Crystal	Space group	System	Method	Calculated band-gap energy [eV]	experimental value
LuScO2Br2	P4mm	-	PBE+D3(BJ)	3.49	-
TaMo	Cmmm	(100) surface plane, 8.1 Å slab	r²SCAN	0.00	-
hawleyite (cadmium sulfide)	-	(110) surface plane, 4.2 Å slab	vdW-DF-cx	2.00	bulk CdS (cubic, F-43m): band gap = 2.41 eV
InBAsP	Pmn21	-	HSE06@PBE	0.82	-
wurtzite ZnSe	P63mc	(10-10) surface, 10.5 Å film	HSE06+D3(BJ)	2.70	bulk ZnSe (wurtzite, P63mc): band gap = 2.8 eV (0 K, direct)
ordered Hf0.5Zr0.5Se2	R-3m	(11-20) surface plane, 5.0 Å slab	PBEsol	0.00	-
BiInSe3	R3m	sheet, 1 layer	PBE0@PBE	2.44	BiInSe3 (alloy, R-3m): band gap = 0.85 eV (film, optical)
NaBaIn3P4	P-43m	-	LDA (VWN)	0.00	-
yttrium niobate	P2/c	(001) surface plane, 5.3 Å slab	PBE0@PBE	6.82	bulk YNbO4 (monoclinic fergusonite, C2/c): band gap = 4.55 eV (powder, UV-vis diffuse reflectance)
hexagonal tungsten trioxide	P6/mmm	-	r2SCANh	1.56	WO3 (hexagonal, P6/mmm): band gap = 2.74 eV (nanostructure, UV-vis diffuse reflectance)
InGaSbBi	R3m	-	optB88-vdW	0.00	-
ordered GeS0.5Se0.5	Pmc21	-	HSE06@PBE	1.49	GeS0.5Se0.5 (alloy, Pnma): band gap = 1.38 eV (polarised absorption and photoreflectance)